Computed values

We ran HSE06 on TiO$_2$ (titanium dioxide) [Pnma] and found that its calculated energy band gap is 4.80 eV. Measurements on TiO2 (anatase, I41/amd) find a band gap of 3.2 eV.
We ran HSE06 on GeS$_4$Sn [P3m1] and found that its calculated maximum bandgap in the neighbourhood of the Fermi energy is 1.357 eV and its calculated occupied-unoccupied gap is 1.357 eV.
We ran LDA+SOC on SSeSn [P6$_3$mc] and found that its calculated energy band gap is 0.38 eV. Measurements on SSeSn (alloy, P-3m1) find a band gap of 1.59 eV (nanostructure, diffuse reflectance).
We ran PBE0@PBE on a (0001) slab of K$_3$P (potassium phosphide) [P6$_3$/mmc] (film thickness 9.7 Å) and found that its E$_{vac}$ − E$_{VBM}$ is 2.90 eV.
When LaNb$_2$O$_8$Sc [I$\bar{4}$] is calculated with PBE (remark: doubtful: it includes the strain energy of another functional's geometry), the E$_f$ is -3.06 eV/atom.
We ran PBEsol on Si3C2Ge [P3m1] and found that its E$_f$ is 0.41 eV/atom.
When In$_2$PSb [R3m] is calculated with PBE, the DOS near E$_F$ (about ±0.2 eV) is 0.054 states/eV per atom.
We ran LDA on Ba1 Ca1 O8 W2 [I-4, no. 82] (remark: doubtful) and found that its direction-averaged hole mass m$_h$ (harmonic mean) is 2.350 m₀.
When a S$_{F}$ center (3-fold site) in SrF$_2$ (strontium fluoride) [Pnma] (1 out of 16) is calculated with PBE0@PBE, the calculated maximum bandgap in the neighbourhood of the Fermi energy is 4.566 eV, the calculated occupied-unoccupied gap is 2.712 eV, the total spin moment m$_s$ of the cell is 1 μ_B and the maximum site-projected spin moment is 0.431 μ_B.
We ran PBEsol on BaN2 [C2/c] and found that its DOS near E$_F$ (about ±0.2 eV) is 0.461 states/eV per atom.
When Mg2Zn2Br3Cl5 [P1] is calculated with LDA, the V/N is 22.2 A^3/atom.
We ran MACE-MPA-0 (machine-learned potential) on a Mo$_{i}^{0}$ center in AsMoP [Cm] (vs. pure elements, 36 atoms/cell) and found that its formation energy is 1.88 eV.
We ran PET-OMat-S (machine-learned potential) on Ge$_5$PbSi$_3$Sn [Cm] and found that its isotropic aggregate V$_S$ is 2.615 km s⁻¹ and its Debye temperature derived from elastic moduli is 293.9 K.
When a BaO$_2$Sr(110) slab [P4/mmm] (film thickness 5.4 Å) is calculated with PBE (remark: doubtful: it includes the strain energy of another functional's geometry), the surface energy γ is 0.28 J m-2.
When a (100) slab of MnAs (manganese arsenide) [Pnma] (film thickness 10.8 Å) is calculated with PBEsol, the average nearest-neighbor distance ⟨d$_{NN}$⟩ is 2.388 Å, the geometric slab thickness excluding atomic radii is 10.79 Å and the separation of the closest pair of atoms is 2.344 Å.
When a W$_{S}^{0}$ center in NbSSe$_3$W [Pmm2] (24-site supercell) is calculated with r2SCAN+rVV10 (remark: doubtful: the cells may differ in a second way, such as a distortion that only some of them made, so their differences needn't come from the stated change), the DOS near E$_F$ (about ±0.4 eV) is 0.342 states/eV per atom.